Simulation summary

## Ni3Ir5 (No. 115)
r²SCAN results
calculated energy band gap: 0.00 eV

## K2MoO4 (No. 62)
r²SCAN results
calculated energy band gap: 4.95 eV

## 2H-CdI2 (P-3m1)
DD-r2SCANH with spin-orbit coupling results
calculated energy band gap: 3.71 eV
experiment: band gap 3.48 eV (an indirect gap, at 77 K, by optical absorption, on a single crystal)

## PbFCl-type PbIF
vdW-DF-cx results
calculated energy band gap: 1.73 eV

## GeOF2 (No. 63)
HSE results
calculated energy band gap: 5.55 eV

## AgSc2PTe2 (No. 160)
r2SCAN+rVV10 results
calculated energy band gap: 0.00 eV

## CrB-type NiB
GGA-PBE results
calculated energy band gap: 0.00 eV
experiment: band gap 0 eV (metallic, no gap)

## NbO2Br (No. 99)
HSE results
calculated energy band gap: 2.76 eV

## CsLiMoO4 (No. 82)
G0W0 with spin-orbit coupling results
calculated energy band gap: 7.39 eV
experiment: CsLiMoO4 (F-43m): optical gap 4.2 eV (single crystal, optical absorption edge)

## NiRhSn4 (No. 123)
r²SCAN results
calculated energy band gap: 0.00 eV

## SrCa2V2O8 (No. 148)
HSE results
calculated energy band gap: 5.32 eV

## ZrGe2N4 (No. 164)
HSE results
calculated energy band gap: 2.27 eV